Simulation summary

copper dialuminide [Cmmm]
functional: PBEsol
calculated VBM–CBM gap: 0.0 eV
measured: CuAl2 (CuAl2 type, I4/mcm): band gap = 0 eV (a metal, no gap)

In7P2As5 [R3m], neutral v_As (site 2 of 5), supercell size: 42 atoms, reference: pure elements
functional: LDA
remark: doubtful: it includes the strain energy of another functional's geometry
E_f: 2.8 eV

SnSSe [P3m1], sheet, 2L
functional: rev-vdW-DF2
ionization potential (IP): 6.2 eV

ordered ZnS0.6Se0.4 [Cm], neutral v_Se (site 2 of 2), supercell size: 30 atoms, reference: pure elements
functional: PBE
E_f: 3.2 eV

3R-MoS2 [R3m], sheet, 4 layers
functional: PET-OMat-S+D3(BJ) (machine-learned potential)
cleavage energy: 0.5 J/m^2

BaCuTeF [P4/nmm], (100) surface, 4.3 Å film
functional: LDA
surface energy per unit area: 0.5 J/m^2

GaAl5N6 [Cm]
functional: HSE06
calculated max. energy gap near E_F: 4.947 eV
calculated energy separation between the highest filled and lowest empty states: 4.947 eV

B2 HfRu [Pm-3m], (110) surface, 9.2 Å film
functional: PBE
average nearest-neighbor distance: 2.732 angstrom
film thickness t from the outermost nuclear positions: 6.855 angstrom
shortest nearest-neighbor distance: 2.671 angstrom

CaCo2As2, (101) film, thickness t ≈ 11 Å (ordered-cell indices), P substitution at the outermost As sites
functional: PBE
remark: doubtful
E_vac − E_F: 4.6 eV

AgPb [Pm-3m]
functional: PBE
cell volume per atom: 24 A^3/atom

SnGeSi4O12 [C222]
functional: PBEsol
cell volume per atom: 15 A^3/atom

ZrPtSi2 [Pmn2_1], (100) surface, film 8.1 angstroms in thickness
functional: r²SCAN
E_vac − E_F: 4.1 eV

simple cubic germanium
functional: PBE
cell parameter a: 2.709 angstrom

ordered CdS0.75Se0.25 [Amm2], As_Se, sublattice concentration 1/4
functional: PBE
net spin magnetic moment per cell: 0.926 μB
maximum spin magnetic moment on a single atom: 0.216 μB

niobium diarsenide [I4/mmm]
functional: PBE
cell parameter a: 3.439 angstrom
c lattice constant: 8.600 angstrom

ZrWC2 [P-6m2], (11-20) surface, film 4.6 angstroms in thickness
functional: PBEsol
surface energy per unit area: 3.5 J/m^2

ordered Si1.5Ge0.5C [C222_1], (110) surface, film 4.5 angstroms in thickness
functional: PBE
remark: doubtful: the gap is so narrow that the bands may be crossed or inverted
calculated VBM–CBM gap: 0.0 eV

ordered Ta0.5Nb0.5N [P-3m1], neutral B_i, 32-atom supercell at +1.2% (0001) epitaxial strain
functional: PBE
density of states within about 0.4 eV of the Fermi energy: 0.230 states/eV per atom

HfSnSi2O8 [I-4m2], neutral Sn-on-Si antisite (site 2 of 2), 36-atom cell, from the pure elements
functional: rev-vdW-DF2
remark: doubtful: it includes the strain energy of another functional's geometry
E_f: 6.0 eV

TaMoS3Te [P3m1], In_Ta, sublattice concentration 1/4
functional: r2SCAN+D3(BJ)-ATM
density of states within about 0.4 eV of the Fermi energy: 0.194 states/eV per atom

ε-indium monoselenide [P-6m2], sheet, 3L
functional: HSE06
calculated VBM–CBM gap: 1.5 eV
measured: InSe (P-6m2): optical gap = 1.9 eV (film, 2 layers, 300 K, photoluminescence)

Hf4S5ClSe2 [P3m1], long dopant–dopant distance
functional: r²SCAN
remark: doubtful: the moment doesn't fit the electron count, so bands are partly filled on this k-mesh
net spin magnetic moment per cell: 0.782 μB
maximum spin magnetic moment on a single atom: 0.048 μB

GaAl2As3 [Imm2], (010) surface, film 18.3 angstroms in thickness
functional: r²SCAN
surface energy per unit area: 0.9 J/m^2

TiTaSi4 [C2/m]
functional: PBE
cell volume per atom: 15 A^3/atom